{"formula": "tetragonal Os1 Si1 Ta4", "sg": "P4/mcc", "case": "spin-unpolarized", "xc": "DFT-PBE", "enthalpy of formation [eV atom⁻¹]": -0.30}
{"formula": "tetragonal Ca2MgWO6 (calcium magnesium tungstate)", "sg": "I4/m", "xc": "DFT-r2SCAN", "crystallographic density Dx [g cm⁻³]": 5.51, "cohesive energy per atom [eV atom⁻¹]": 6.07}
{"formula": "tetragonal O5 Rb4 Te1", "sg": "I4", "xc": "r²SCANh", "theoretical band gap [eV]": 3.18}
{"formula": "trigonal Cl6 Nb1 V1", "sg": "P-31m", "xc": "r²SCAN+rVV10", "enthalpy of formation [eV atom⁻¹]": -1.65}
{"formula": "TiSnS3", "sg": "Pnma", "xc": "DFT-PBEsol", "volume per atom [Å^3/atom]": 20.5}
{"formula": "cubic Na4GeO4 (sodium orthogermanate)", "sg": "P-43m", "xc": "DFT-PBEsol", "theoretical Eg (direct) [eV]": 2.49}
{"formula": "LuMnFeO4", "sg": "P21/m", "xc": "DFT-r2SCAN", "theoretical band gap [eV]": 0.51}
{"formula": "hexagonal Ac1 Cl2 F1", "sg": "P63/mmc", "xc": "rev-vdW-DF2", "volume per atom [Å^3/atom]": 25.2}
{"formula": "triclinic Cl2 H7 O5 P3", "sg": "P1", "xc": "r²SCAN+D4", "volume per atom [Å^3/atom]": 14.0}
{"formula": "orthorhombic Cu1 P3 Si2", "sg": "Imm2", "xc": "DFT-r2SCAN", "shear modulus [GPa]": 64, "elastic modulus (E) [GPa]": 159}
{"formula": "monoclinic Ag1 I4 Na2", "sg": "C2/m", "xc": "DFT-r2SCAN", "crystallographic density Dx [g cm⁻³]": 4.29, "ΔE vs. competing phases [meV per atom]": 27, "cohesive energy per atom [eV atom⁻¹]": 2.35}
{"formula": "tetragonal Mg2 Mn1 O3", "sg": "I4/mmm", "case": "double counting: following, kelvin: 600", "xc": "PBEsol+DMFT at 600 K", "relative DMFT spectral weight of the magnetic ions at the poorer gap edge (taken as 0 for no gap or a gap set by a wide band) [%]": 0.0}
{"formula": "cubic LiClO4 (lithium perchlorate)", "sg": "F-43m", "xc": "DFT-PBE", "volume per atom [Å^3/atom]": 16.6, "experiment": "LiClO4 (Pnma): volume 12.05 Å³/atom (diffraction)"}
{"formula": "monoclinic Co2 Cs2 O5", "sg": "Cm", "xc": "r²SCAN+U", "net magnetic moment μ [μ_B/atom]": 0.00}
{"formula": "KCo4Se4", "sg": "Cmmm", "xc": "DFT-r2SCAN", "volume per atom [Å^3/atom]": 22.9}
{"formula": "hexagonal Nb1 S6 Ta2", "sg": "P63/mcm", "xc": "r²SCAN+rVV10", "volume per atom [Å^3/atom]": 19.6}
{"formula": "TaO(PO4)", "sg": "P4/n", "xc": "DFT-r2SCAN", "theoretical Eg (direct) [eV]": 4.79}
{"formula": "monoclinic Ge1 K1 Lu1 S4", "sg": "P21", "xc": "DFT-r2SCAN", "volume per atom [Å^3/atom]": 25.0}
{"formula": "cubic Re1 Ta2 Tc1", "sg": "Fm-3m", "xc": "DFT-PBEsol", "volume per atom [Å^3/atom]": 15.8}
{"formula": "monoclinic Cl3 Cs2 I6 Ta3", "sg": "C2/m", "xc": "rev-vdW-DF2", "volume per atom [Å^3/atom]": 33.5}
{"formula": "tetragonal Ni3 Sn2 Ti2", "sg": "P-4m2", "xc": "DFT-PBE", "net magnetic moment μ [μ_B/atom]": 0.00}
{"formula": "Y2Mo2O7 pyrochlore", "xc": "DFT-HSE06", "net magnetic moment μ [μ_B/atom]": 0.36}
{"formula": "tetragonal Cd1 Ga1 In1 Te4", "sg": "I-4", "xc": "DFT-HSE06", "theoretical band gap [eV]": 1.33}
{"formula": "trigonal Cr1 O6 Os1 Th1", "sg": "P312", "xc": "r²SCAN with spin-orbit coupling, self-consistent", "MCA constant K from self-consistent r2SCAN calculations [MJ/m³]": 5.50, "self-consistent r2SCAN magnetic anisotropy energy per magnetic atom [meV]": 1.971}
{"formula": "cubic Co1 Ga2 Zn2", "sg": "Pn-3m", "xc": "DFT-r2SCAN", "crystallographic density Dx [g cm⁻³]": 6.75, "cohesive energy per atom [eV atom⁻¹]": 2.74, "D(EF) [per eV per atom]": 0.41}
{"formula": "KZnSb", "sg": "P4/nmm", "xc": "DFT-PBE", "net magnetic moment μ [μ_B/atom]": 0.00}
{"formula": "cubic Ir2 Li5 Sn1", "sg": "Pn-3m", "xc": "DFT-r2SCAN", "net magnetic moment μ [μ_B/atom]": 0.00}
{"formula": "orthorhombic Co1 Cs3 O4", "sg": "Pmma", "xc": "r²SCAN+U", "volume per atom [Å^3/atom]": 24.2}
{"formula": "monoclinic K2 Na1 Ni3 O6", "sg": "C2/m", "xc": "r²SCAN+U", "volume per atom [Å^3/atom]": 11.1}
{"formula": "monoclinic MnV2O6 (manganese metavanadate)", "sg": "C2", "xc": "r²SCAN+U", "enthalpy of formation [eV atom⁻¹]": -2.25, "experiment": "MnV2O6 (C2/m): formation enthalpy -477.9 kcal/mol (298 K, calorimetry)"}
{"formula": "hexagonal Ba1 C1 F1 K1 O3", "sg": "P-6m2", "xc": "r²SCAN+rVV10", "crystallographic density Dx [g cm⁻³]": 3.30, "ΔE vs. competing phases [meV per atom]": 72, "cohesive energy per atom [eV atom⁻¹]": 5.46}
{"formula": "tetragonal ordered RbMg0.5Cd0.5Br3", "sg": "P4/m", "xc": "DFT-HSE06", "theoretical band gap [eV]": 3.16}